{"formula": "triclinic Na2CuW2O8", "sg": "P-1", "xc": "SevenNet-0 (machine-learned potential)", "volume [Å³ per atom]": 12.9}
{"formula": "W2MoS3Se3", "sg": "Cm", "xc": "PET-OMAD-S+D3(BJ) (machine-learned potential)", "volume [Å³ per atom]": 17.7}
{"formula": "orthorhombic ScVNi3N5", "sg": "Amm2", "xc": "MACE-MPA-0 (machine-learned potential)", "volume [Å³ per atom]": 14.0}
{"formula": "monoclinic AlIn2Ga3As6", "sg": "Cm", "xc": "MACE-MPA-0 (machine-learned potential)", "volume [Å³ per atom]": 25.6}
{"formula": "Y2Sc2InN5", "sg": "I4/mmm", "xc": "DFT-PBE", "volume [Å³ per atom]": 13.2}
{"formula": "monoclinic SnGeSSe", "sg": "P21/m", "xc": "rev-vdW-DF2", "volume [Å³ per atom]": 24.2}
{"formula": "monoclinic Tl3AlGa2Se5Te", "sg": "Cm", "xc": "r2SCAN+D4", "volume [Å³ per atom]": 28.9}
{"formula": "K2SBr3I3", "sg": "R3m", "xc": "DFT (LDA)", "volume [Å³ per atom]": 32.0}
{"formula": "triclinic Ga2Al4P2Sb3As", "sg": "P1", "xc": "DFT-PBEsol", "volume [Å³ per atom]": 24.7}
{"formula": "orthorhombic Co2CuAg", "sg": "Pmm2", "xc": "PET-OMat-S (machine-learned potential)", "volume [Å³ per atom]": 13.0}
{"formula": "VO2(R)", "xc": "DFT-PBEsol", "volume [Å³ per atom]": 9.6, "expt.": "volume 9.77 Å³/atom (diffraction)"}
{"formula": "orthorhombic HfZrO4", "sg": "Pmmn", "xc": "PET-OMat-S (machine-learned potential)", "volume [Å³ per atom]": 11.4}
{"formula": "monoclinic Al4As2PSb", "sg": "Pm", "xc": "DFT-PBE", "volume [Å³ per atom]": 24.3}
{"formula": "Bi2Te3", "sg": "R-3m", "xc": "DFT (LDA)", "volume [Å³ per atom]": 33.2, "expt.": "volume 33.95 Å³/atom (diffraction)"}
{"formula": "cubic Sr", "sg": "Im-3m", "xc": "DFT-PBEsol", "volume [Å³ per atom]": 51.2, "expt.": "Sr (Fm-3m): volume 56.32 Å³/atom (diffraction)"}
{"formula": "Ge3C", "sg": "P-4m2", "xc": "DFT-PBEsol", "volume [Å³ per atom]": 16.9}
{"formula": "Si4C3Sn", "sg": "Cm", "xc": "MACE-MPA-0 (machine-learned potential)", "volume [Å³ per atom]": 14.3}
{"formula": "orthorhombic LaZn2", "sg": "Imma", "xc": "DFT-PBEsol", "volume [Å³ per atom]": 21.1, "expt.": "volume 23.00 Å³/atom (diffraction)"}
{"formula": "monoclinic MoTa3O8", "sg": "Cm", "xc": "SevenNet-0 (machine-learned potential)", "volume [Å³ per atom]": 14.1}
{"formula": "trigonal CaZn2AsBi", "sg": "P3m1", "xc": "PET-OMat-S (machine-learned potential)", "volume [Å³ per atom]": 24.8}
{"formula": "rhombohedral ScAlGa2S6", "sg": "R3", "xc": "PET-OMat-S (machine-learned potential)", "volume [Å³ per atom]": 19.2}
{"formula": "cubic Al3InAs4", "sg": "P-43m", "xc": "vdW-DF-C09", "volume [Å³ per atom]": 24.5}
{"formula": "Au", "xc": "WC", "volume [Å³ per atom]": 17.1, "expt.": "volume 16.88 Å³/atom (293 K, diffraction)"}
{"formula": "monoclinic Hg3MgS3Se", "sg": "Pm", "xc": "DFT (LDA)", "volume [Å³ per atom]": 25.0}
{"formula": "tetragonal Sr2NiWO6", "sg": "I4/m", "xc": "DFT-PBE", "remark": "not the ground state", "volume [Å³ per atom]": 12.5, "expt.": "volume 12.22 Å³/atom (diffraction)"}
{"formula": "monoclinic Ta4NbMoC6", "sg": "Cm", "xc": "PET-MAD-S 1.6 (machine-learned potential)", "volume [Å³ per atom]": 11.0}
{"formula": "hexagonal MoSeTe", "sg": "P63mc", "xc": "PET-OMat-S+D3(BJ) (machine-learned potential)", "volume [Å³ per atom]": 21.8}
{"formula": "MgZnO2", "sg": "P3m1", "xc": "DFT (LDA)", "volume [Å³ per atom]": 11.6}
{"formula": "monoclinic GaP", "sg": "C2/m", "xc": "DFT-PBEsol", "volume [Å³ per atom]": 20.2, "expt.": "GaP (F-43m): volume 20.24 Å³/atom (diffraction)"}
{"formula": "rock-salt ScN", "sg": "Fm-3m", "xc": "DFT-PBEsol", "volume [Å³ per atom]": 11.1, "expt.": "volume 10.94 Å³/atom (diffraction)"}
{"formula": "monoclinic Ga2AlBAs4", "sg": "Pm", "xc": "DFT-PBE", "volume [Å³ per atom]": 21.1}
{"formula": "tetragonal HfTiC2", "sg": "P4/mmm", "xc": "DFT-PBEsol", "volume [Å³ per atom]": 11.2}